Q: What does r2SCAN+rVV10 give for SrBaCl4 (space group Pmc21, orthorhombic)?
A: The V/N is 27 Å^3/atom.

Q: What does r2SCAN+rVV10 give for AuAgLu2Te4 (space group P21, monoclinic)?
A: The volumetric mass density is 8.30 g/cm^3, the energy relative to the most stable decomposition products is 53 meV per atom and the cohesive energy Ec is 4.22 eV/atom.

Task: estimate the r2SCAN result for Ir3YB2 (space group P6/mmm, hexagonal).
Answer: bulk modulus B0 264 GPa

Q: What does HSE06 give for LiNbO2 (space group P63/mmc)?
A: The V/N is 9 Å^3/atom.
When it is measured, the volume is 9.66 Å³/atom (diffraction).

Q: What does r2SCAN give for Cr2GaC MAX phase (space group P63/mmc) (no spin)?
A: The V/N is 11 Å^3/atom.

Task: estimate the r2SCAN result for TaLiO2 (space group R3m, rhombohedral).
Answer: net magnetization 0.0 μ_B/atom

Q: What does r2SCAN+rVV10 give for Au3SeBr (space group R3m)?
A: The V/N is 26 Å^3/atom.

Task: estimate the r2SCAN+U result for CaNiSe2O6 (space group P21/m, monoclinic).
Answer: largest atom-resolved magnetic moment 1.72 μB, Js 0.00 T and energy change from FM to the most stable non-FM ordering -5 meV per magnetic atom

Task: estimate the PBEsol result for CeNaCs2I6 (space group Fm-3m, cubic).
Answer: f-electron excitation energy to the unoccupied bands in the Hubbard-I approximation 3.6 eV

Task: estimate the r2SCAN+rVV10 result for VIrO4 (space group P21212, orthorhombic) (spin-paired calculation).
Answer: V/N 10 Å^3/atom

Q: What does r2SCAN+rVV10 give for Pt2Te2Se (space group R-3m, rhombohedral)?
A: The calculated VBM–CBM gap is 0.0 eV.

Q: What does r2SCAN+U give for Pb2TiTcO6 (space group Amm2)?
A: The V/N is 13 Å^3/atom.

Q: What does r2SCAN give for Cr3TlS5 (space group C2/m, monoclinic)?
A: The volumetric mass density is 4.99 g/cm^3, the energy relative to the most stable decomposition products is -12 meV per atom and the cohesive energy Ec is 4.02 eV/atom.

Task: estimate the HSE06 result for Cs4BSe2I3 (space group C2/m).
Answer: calculated minimum direct band gap 4.37 eV

Q: What does r2SCAN give for Cu2Ti (space group I4/mmm, tetragonal)?
A: The largest atom-resolved magnetic moment is 0.51 μB, the Js is 0.00 T, the absolute spin polarisation at the Fermi level is 0.0 % and the energy change from FM to the most stable non-FM ordering is -13 meV per magnetic atom.

Q: What does r2SCAN give for ScTi2Cu2P4 (space group P-3m1) (no spin)?
A: The modulus of rigidity is 76 GPa and the modulus of elasticity is 190 GPa.

Q: What does r2SCAN+U give for CrLiGe2O6 (space group C2/c, monoclinic)?
A: The average voltage for full Li extraction is 4.60 V.

Task: estimate the r2SCAN+rVV10 result for KNiCoSe2 (space group C222).
Answer: net magnetization 0.0 μ_B/atom

Q: What does r2SCAN fit to orders give for Sr2ZrReO6 (space group P21/c) (transition: Néel)?
A: The Curie-Weiss temperature from energy mapping is -552 K.

Q: What does diffusion Monte Carlo on cohesion (with LDA's fixed nodes, against r2SCAN) give for RbK2Mg2F7 (space group I4/mmm)?
A: The ΔE_coh (DMC − DFT) is 0.01 eV/atom.

Q: What does LDA against the same mixture give for PdCs2Br3Cl (space group Amm2, orthorhombic) (compare: mixture)?
A: The E(compound) − E(competing-phase mixture) in DFT-LDA is 27 meV per atom.

Q: What does HSE06 give for beta-calcium orthosilicate (space group P21/c, monoclinic)?
A: The calculated VBM–CBM gap is 6.6 eV.

Task: estimate the r2SCAN result for W3BaO9 (space group P6/mmm, hexagonal).
Answer: largest atom-resolved magnetic moment 0.06 μB, Js 0.04 T and absolute spin polarisation at the Fermi level 52 %

Q: What does r2SCAN+rVV10 give for SnInCuS4 thiospinel (space group Imma, orthorhombic)?
A: The net magnetization is 0.0 μ_B/atom.

Q: What does r2SCAN give for alpha-manganese monoarsenide?
A: The largest atom-resolved magnetic moment is 3.73 μB, the Js is 1.23 T, the absolute spin polarisation at the Fermi level is 7 % and the energy change from FM to the most stable non-FM ordering is 74.6 meV per magnetic atom.
Measurements on it find an ordered moment of 3.4 μB (NiAs type, for Mn) and a saturation magnetisation of 0.842 T (298 K).

Task: estimate the r2SCAN result for LuMn6Ge6 (space group P6/mmm).
Answer: ΔEf -0.3 eV/atom

Task: estimate the PBE result for CeLaSb (space group I4/mmm, tetragonal).
Answer: largest atom-resolved magnetic moment 0.53 μB, Js 0.00 T, absolute spin polarisation at the Fermi level 0.0 % and energy change from FM to the most stable non-FM ordering -1 meV per magnetic atom

Task: estimate the r2SCAN result for OsTcHf2 (space group Fm-3m, cubic).
Answer: ΔEf -0.7 eV/atom

Q: What does r2SCAN give for NaCaLaSb2 (space group P3m1)?
A: The net magnetization is 0.0 μ_B/atom.

Task: estimate the r2SCAN result for RbScC2O6 (space group R-3m, rhombohedral) (spin-paired calculation).
Answer: ΔEf -2.3 eV/atom

Task: estimate the r2SCAN+U result for Mo2Zr2I5Cl9 (space group P1, triclinic).
Answer: calculated minimum direct band gap 2.50 eV

Q: What does r2SCAN give for TiSiS (space group P4/nmm, tetragonal)?
A: The volumetric mass density is 4.02 g/cm^3, the energy relative to the most stable decomposition products is 40 meV per atom, the cohesive energy Ec is 5.17 eV/atom and the DOS at the Fermi level is 0.22 per eV per atom.